rock-salt VO | PBE | V/N: 9.3 Å³ per atom [experimental value: volume 8.57 Å³/atom (diffraction)]
trigonal magnesium silver iron fluoride MgAgFeF$_6$ [#150] | PBE+U | magnetic moment: 0.56 μ_B/atom
hexagonal tungsten tin sulfide WSnS$_4$ [#187] | LAK (remark: doubtful: the gap is so narrow that the bands may be inverted) | average electron effective mass: 0.62 m0
orthorhombic gallium vanadium sulfide GaVS$_4$ [#65], at 2.5 GPa | PBEsol | V/N: 18.0 Å³ per atom
Nb8As3P5 [Cm], +3% biaxial strain in the (001) plane, other dimensions held | r2SCAN | avg. NN distance r$_{NN}$: 2.600 angstrom | shortest bond length from Nb to its first coordination sphere: 2.570 angstrom | maximum distance from Nb to its first-shell neighbors: 2.691 angstrom
trigonal ordered Mg$_{0.5}$Zn$_{0.5}$O [#156], at 10 GPa | r2SCAN | V/N: 11.1 Å³ per atom
Pb2BiVO6 [P4/mmm] | PBEsol (remark: not the ground state) | lattice constant a: 4.164 angstrom | unit cell dimension c: 8.113 angstrom | mass density: 9.095 g cm⁻³ | avg. NN distance r$_{NN}$: 2.117 angstrom
Cs2SnClI5 [I4mm], at 1 GPa | PW91 | V/N: 40.3 Å³ per atom